Simulation summary

Formula; Symmetry; System; Functional; Remark; Theoretical band gap [eV]; observed
tetragonal BiMg2Na2P; #99; -; PBEsol+D3; -; 0.40; -
tetragonal CuIrMg4; #123; with the lattice vectors of IrCuIn4; DFT-HSE06; -; 0.00; -
rhombohedral F6MnZn; #148; -; WC; -; 2.13; -
trigonal CGe4Sn3; #156; uniaxial [0001] strain of +2%, laterally clamped; HSE03; -; 0.00; -
cubic PtSiTi; #216; +1% equibiaxial strain in (001), other strain components zero; GW (G0W0 from r2SCAN); -; 1.31; -
tetragonal AuInPd2; #123; -; DFT-HSE06; -; 0.00; -
trigonal C3Si2Ti; #156; under 5 GPa; DFT-HSE06; -; 1.98; -
tetragonal Cd2GaLiTe4; #121; -; optB88-vdW; -; 1.09; -
hexagonal Ag2Al3La; #191; -; HSEsol; -; 0.00; -
rhombohedral As4B4InN; #160; -; DFT-HSE06; -; 1.00; -
V2CPb; P63/mmc; -; DFT-r2SCAN; -; 0.00; -
rhombohedral PtTe; #160; -; DFT-HSE06; -; 0.00; PtTe (orthorhombic): band gap = 0 eV (a metal, no gap)
rhombohedral Al2As3BiGa2; #160; -; DFT-HSE06; -; 0.00; -
tetragonal AsBa2F2SbZn2; #99; uniaxial [100] strain of -1.5%, laterally clamped; PBE0-1/3; -; 1.67; -
KCl; P63/mmc; -; DFT-HSE06; -; 5.98; KCl (Fm-3m): band gap = 8.7 eV
AsFCl2; Cm; -; DD-RSH-CAM; -; 6.19; -
tetragonal GePb3Se4; #123; -; DFT-HSE06; -; 0.54; -
delta-WN; P-6m2; +1.5% shear strain between [0001] and [1-100]; SCAN; -; 0.00; -
Ba2SrW2O9; R-3m; -; SOGGA11; -; 3.02; -
tetragonal Au2CuInSb2; #115; with the lattice vectors of AgAu2InSb2; DFT-PBEsol; -; 0.00; -
rhombohedral Pb5Se8Sn3; #166; -; DFT-HSE06; -; 0.22; -
rhombohedral Ga3ZnZr2; #166; -; DFT-HSE06; -; 0.00; -
monoclinic S2SeY2; #12; -; WC; -; 1.20; -
monoclinic PSe2Ti2; #12; -; vdW-DF3-opt1; -; 0.00; -
rhombohedral Ba2BiO6Ta; -; -; DFT-HSE06; -; 3.61; Ba2BiO6Ta (R-3): band gap = 3.2 eV (film, 40 nm, optical absorption)
La3Y3InGa2Ge3; C2; -; DFT-HSE06; -; 0.00; -
tetragonal HfZnZr; #107; with the lattice vectors of ZrTiZn; DFT-HSE06; -; 0.00; -
hexagonal CuSnZr; #186; -; DFT-HSE06; -; 0.00; -
tetragonal CaCu2SiTe4; #121; -; evGW0@r2SCAN; doubtful: the k-mesh, or the interpolation on it, may be too coarse; 1.66; -
tetragonal Si11Sn; #115; with the lattice vectors of GeSi11; DFT-HSE06; -; 0.77; -
monoclinic Ba2In3Mg; #8; under 1 GPa; DFT-HSE06; -; 0.00; -
rhombohedral Cl6GeK2Zn; #146; +1.5% (10-10) biaxial strain; DFT-HSE06; -; 4.87; -